DFT results

* HfZr3P2 (space group I4mm): WC density of electronic states g(E) within roughly 0.2 eV on either side of the Fermi level 0.566 states/eV per atom
* AlGa₂PSb₂ (space group P3m1), +2% (10-10) biaxial strain: WC density of electronic states g(E) within roughly 0.2 eV on either side of the Fermi level 0.042 states/eV per atom
* CoIn₂Ir₃Zr₂ (space group C222), +3% (010) biaxial strain: optB88-vdW+SOC density of electronic states g(E) within roughly 0.2 eV on either side of the Fermi level 0.483 states/eV per atom, maximum site-projected spin moment 0.846 Bohr magnetons, largest single-atom μ_orb (magnitude) 0.016 Bohr magnetons
* AlNZr₂ (space group R-3m), using the Ti₂AlN cell parameters: HSE06 density of electronic states g(E) within roughly 0.2 eV on either side of the Fermi level 0.240 states/eV per atom, average band velocity magnitude at E_F 6.604 10⁵ m/s
* AlNiTiW (space group F-43m): optPBE-vdW density of electronic states g(E) within roughly 0.2 eV on either side of the Fermi level 1.312 states/eV per atom, average band velocity magnitude at E_F 2.086 10⁵ m/s, Hill shear modulus 41.78 GPa, aggregate Young's modulus Y (VRH) 115.4 GPa, elastic modulus C11 201.3 GPa, elastic modulus C12 142.8 GPa
* Y2CrN (space group R-3m), -1.5% biaxial strain in the (0001) plane: HSE06 density of electronic states g(E) within roughly 0.2 eV on either side of the Fermi level 0.346 states/eV per atom, spin polarization P close to the Fermi level 15.65 %, maximum site-projected spin moment 4.362 Bohr magnetons, strain energy E_s 5.648 meV atom⁻¹, mean biaxial stress (tension positive) -2.890 GPa
* Cd₄S₅Sn (space group I4/mmm), using the Pb₄SnS₅ cell parameters: PBEsol density of electronic states g(E) within roughly 0.2 eV on either side of the Fermi level 0.107 states/eV per atom
* Na₅Sn₂ (space group R-3m): r2SCAN density of electronic states g(E) within roughly 0.2 eV on either side of the Fermi level 0.256 states/eV per atom
* B₂FeRe (space group Amm2): optB88-vdW+SOC density of electronic states g(E) within roughly 0.2 eV on either side of the Fermi level 0.667 states/eV per atom, maximum site-projected spin moment 1.454 Bohr magnetons, largest single-atom μ_orb (magnitude) 0.040 Bohr magnetons
* α-Ti, +1.5% (10-10) biaxial strain, out-of-plane dimension fixed: PBEsol density of electronic states g(E) within roughly 0.2 eV on either side of the Fermi level 1.168 states/eV per atom, average band velocity magnitude at E_F 2.643 10⁵ m/s, directionally averaged bare plasma frequency 3.821 eV, direction-averaged ρλ 11.65 10⁻¹⁶ Ω m², strain energy E_s 6.230 meV atom⁻¹, mean biaxial stress (tension positive) 3.815 GPa; vs experimental value: unstrained Ti (P63/mmc): plasma energy 2.52 eV (Drude fit by eye to infrared optical constants)
* MnCo2CuN (space group P4/mmm): PBEsol+SOC density of electronic states g(E) within roughly 0.2 eV on either side of the Fermi level 1.028 states/eV per atom, maximum site-projected spin moment 2.927 Bohr magnetons, largest single-atom μ_orb (magnitude) 0.025 Bohr magnetons
* AlNi₃YZn (space group P2/m): r2SCAN+SOC density of electronic states g(E) within roughly 0.2 eV on either side of the Fermi level 0.649 states/eV per atom